First-principles data

With r²SCAN, we obtain for orthorhombic LaNi₃Rh₂ (Cmmm, orthorhombic) a volume of 15.2 Å³ per atom.
With vdW-DF3-opt2, we obtain for DyOBr (R-3m) a volume of 20.6 Å³ per atom.
With r²SCAN, we obtain for tetragonal GeOY (P4/nmm, tetragonal) a volume of 18.5 Å³ per atom.
Calculations on cubic CdO₄Rh₂ (Fd-3m, cubic) with r2SCAN+rVV10 yield a volume of 12.0 Å³ per atom.
With r²SCAN, we obtain for monoclinic P₅Sc (P2₁/m, monoclinic) a volume of 18.7 Å³ per atom.
With r²SCAN, we obtain for Cs2Ga2Sb2O7 (P-3m1) a volume of 20.6 Å³ per atom.
Calculations on rhombohedral P₂SSn₄ (R-3m, rhombohedral) with r2SCAN+rVV10 yield a volume of 23.6 Å³ per atom.
Calculations on tetragonal NiP₂Tb (I-4m2, tetragonal) with r²SCAN yield a volume of 16.6 Å³ per atom.
Calculations on BiMg2VO6 (Cmcm) with r²SCAN yield a volume of 13.2 Å³ per atom.
Calculations on Zr2Se2S (C2/m) with r2SCAN+rVV10 yield a volume of 21.9 Å³ per atom.
With r2SCAN+rVV10, we obtain for tetragonal BaO₃Zn₂ (I4/mmm, tetragonal) a volume of 13.3 Å³ per atom.
Measurements on BaMgTe2O7 (Ama2) find a volume of 14.04 Å³/atom (296 K, diffraction). With r2SCAN+rVV10, we obtain for BaMgTe2O7 (Ama2) a volume of 13.9 Å³ per atom.